Calculated properties

Within DFT-PBE, the (11-20) surface of TiAl in P-6m2 (7.1 Å film) (remark: doubtful: it includes the strain energy of another functional's geometry) is found to have a surface energy σ of 1.55 J/m2.

an ordered NbAs₀.₅P₀.₅(100) slab in No. 44 (10.2 Å film) was studied in WC, where its E_vac − EF equals 4.32 eV.

Within DFT-PBEsol, Ge substituting for Si (9-fold site) in Ta5Si3 in Fmmm (1 in 12) is found to have a lattice parameter along the a axis of 9.208 Å, a lattice constant b of 9.214 Å, a unit-cell edge length c of 11.84 Å, a mean distance between the dopant and its 9 nearest neighbours of 2.605 Å and a ΔV/V (per-atom volumes) of 0.385 %.

a CeFeNiSi(001) slab in No. 63 (4.0 Å film) was studied in DFT-PBE (remark: doubtful), where its density of states within about 0.2 eV of the Fermi energy equals 1.207 states/eV per atom and its spin polarization around the Fermi energy equals -32.85 %.

Within revPBE, a NaCl-type InTe(001) slab (12.6 Å film) is found to have a density of states within about 0.2 eV of the Fermi energy of 0.440 states/eV per atom.

NbS₃SeSn in No. 156 was studied in PBE+D3(BJ), where its formation energy per atom equals -0.72 eV per atom.

Within DFT-PBE, a Hf₂MgO₅(010) slab in No. 63 (10.3 Å film) is found to have an ionization potential of 7.07 eV.

A thin film exposing the (110) face of AlAu₂ (about 9 Å thick) was studied in DFT (LDA), where its lattice parameter along the a axis equals 4.676 Å, its lattice constant b equals 8.743 Å, its mean nearest-neighbor separation equals 2.706 Å and its out-of-plane distance between the outermost atoms equals 7.070 Å.

A (001) slab of karrooite (MgO₅Ti₂) in No. 63 (10.0 Å film) was studied in DFT-PBE, where its E_vac − E_CBM equals 3.94 eV.

A neutral interstitial lithium atom (Liᵢ) in Al₂GaN₃ in No. 156 (24-atom cell) was studied in DFT-PBEsol, where its maximum host-atom displacement equals 0.094 Å.

a Cl₃KNa₂(010) slab in No. 71 (11.8 Å film) was studied in PBE+D3, where its ionization potential equals 6.42 eV.

ordered Zn₀.₅Hg₀.₅S in No. 8 was studied in GLLB-SC, where its hole effective mass mh* harmonically averaged over directions equals 0.319 m_e.

A thin film exposing the (0001) face of MgO₃Sn (about 10 Å thick, with Ca for the outermost Mg) was studied in HSEsol, where its computed direct band gap equals 3.934 eV.

Within DFT-PBEsol, NiAgCu2 in I-4m2 is found to have a formation energy per atom of 0.14 eV per atom.

The (100) surface of BaTe3 in P-421m (15.8 Å film) was studied in PBE+D3, where its computed band-gap energy equals 0.92 eV.

a LuN₂Ti(110) slab in No. 123 (8.9 Å film) was studied in DFT-PBEsol, where its computed band-gap energy equals 0.00 eV.

Measurements on the (110) surface of SZn (F-43m) find an ionisation energy of 7.5 eV ((110) face, photoemission). Within RPBE, a zinc-blende SZn(110) slab in No. 216 (5.7 Å film) is found to have an ionization potential of 5.87 eV.

Within optB88-vdW, gallium on the silicon site (Ga(Si)) (10-fold site) in Si₄TaTi in No. 22 (1 in 24) is found to have a density of states within about 0.4 eV of the Fermi energy of 0.266 states/eV per atom.

Within PBE+D3(BJ), a sheet of MoTe2 in P21/m (1 layer) is found to have a formation energy per atom of -0.12 eV per atom.

Zinc on the lithium site (Zn(Li)) (site 4 of 6) in Li₁₁Mg in No. 187 (1 in 44) was studied in DFT-PBE (remark: doubtful: it includes the strain energy of another functional's geometry), where its energy of substitution equals -0.28 eV.

Experimentally, LiO (P63/mmc) has a = 3.183, c = 7.726 Å (diffraction). Within DFT (r2SCAN), hexagonal LiO is found to have a lattice parameter along the a axis of 3.105 Å and a unit-cell edge length c of 7.580 Å.

an As₂Ni(001) slab in No. 15 (7.9 Å film) was studied in DFT-PBEsol, where its E_vac − EF equals 4.83 eV.

Within SevenNet-0 (machine-learned potential), a 2D sheet of ordered Hf₀.₅Zr₀.₅STe₀.₇₅Se₀.₂₅ is found to have a formation energy per atom of -1.25 eV per atom.

Within PBE+D3(BJ), a 2D sheet of 1T-Se₂Ti (3 layers) is found to have an E_vac − EF of 5.34 eV.

Within DFT-PBE, ordered YSc₂In₀.₅Ga₀.₅N₄ in No. 42 (remark: doubtful: it includes the strain energy of another functional's geometry) is found to have a formation energy per atom of -1.27 eV per atom.

Within DFT (r2SCAN), Co3Pt3Ni2 in R3m is found to have a density of states within about 0.4 eV of the Fermi energy of 0.953 states/eV per atom, a spin polarization around the Fermi energy of -65.31 % and a largest single-site spin moment (m_max) of 2.156 Bohr magnetons.

an Al₂BInSb₄(112̄0) slab in No. 160 (8.4 Å film) was studied in DFT (r2SCAN) (remark: doubtful: it includes the strain energy of another functional's geometry), where its surface energy σ equals 0.39 J/m2.

As measured, bulk AgCl (rock-salt, Fm-3m) has a band gap of 3.2 eV (300 K, indirect). Within PBE0@PBE, the (001) surface of rock-salt AgCl in Fm-3m (11.1 Å film) is found to have a computed band-gap energy of 3.36 eV.

Ruthenium on the cobalt site (Ru(Co)) (next to 6 Si and 2 Zr) in Co₂Ni₂Si₅Zr₃ in No. 25 (1 in 4) was studied in DFT-PBE, where its lattice parameter along the a axis equals 4.058 Å, its lattice constant b equals 4.074 Å, its unit-cell edge length c equals 11.60 Å, its mean distance between the dopant and its 8 nearest neighbours equals 2.591 Å and its ΔV/V (per-atom volumes) equals 1.510 %.

Platinum on the gold site (Pt(Au)) in AuIrMo₆ in No. 200 (1 in 4) was studied in DFT-PBEsol (remark: doubtful: it includes the strain energy of another functional's geometry), where its energy of substitution equals -1.11 eV.

Within DFT (LDA), TiNbGa2 in Pmmm is found to have a lattice parameter along the a axis of 2.788 Å, a lattice constant b of 3.921 Å, a unit-cell edge length c of 5.543 Å, a ρ of 7.680 g cm⁻³, a mean nearest-neighbor separation of 2.738 Å and a shortest interatomic contact of 2.710 Å.

Within DFT-PBEsol, NiPdSi₂ in No. 26 is found to have a lattice parameter along the a axis of 3.368 Å, a lattice constant b of 5.845 Å, a unit-cell edge length c of 5.351 Å, a ρ of 6.976 g cm⁻³, a mean nearest-neighbor separation of 2.327 Å and a shortest interatomic contact of 2.303 Å.